Calculations on Ti2TcPt (Fm-3m) with PBEsol yield an enthalpy of formation of -0.7 eV per atom. With r2SCAN, we obtain for Rb2ZrBr6 (Fm-3m) an ion-clamped dielectric constant (r²SCAN) of 3.41. Calculations on ordered W0.5Mo0.5S2 (P-6m2) with r²SCAN+D4, averaged at 300 K yield an average effective mass of holes of 0.74 m_0. Calculations on CuGaGe2P4 (P-42m) with r2SCAN yield a crystallographic density Dx of 4.32 g cm⁻³, an energy relative to the most stable decomposition products of 18 meV atom⁻¹ and a cohesive energy of 3.74 eV per atom. With PBEsol, we obtain for B2 LiAg (compare: structure) a PBEsol equilibrium volume of 15.02 A^3/atom and an energy of formation ΔEf (GGA-PBEsol) of -0.188 eV per atom. As measured, it has a volume of 15.90 Å³/atom (diffraction). Calculations on KAg2P4 (I4/mmm) with r2SCAN yield an ω_max(Γ) without LO-TO splitting of 496 cm^-1, a minimum optical vibrational frequency of 55 cm^-1 and a frequency ω for in-phase motion of potassium and its periodic copies of 84 cm^-1. With r2SCAN, we obtain for Cs2PO3 (C2/m) a total magnetic moment per atom of 0.0 μB/atom. With PBEsol, we obtain for Mg4HgIn (P4/mmm) an intrinsic (phonon-limited) resistivity along the easy transport direction at 300 K of 6.76 μΩ·cm, a ratio of the largest to the smallest principal resistivity of 1.22, a ρph(77 K) from Ziman's resistivity formula of 1.45 μΩ·cm, a phonon-limited TCR at 300 K of 0.35 % per K, a Drude transport lifetime τtr at T = 300 K of 10.0 fs and a Drude plasma frequency ωp from PBEsol of 8.24 eV.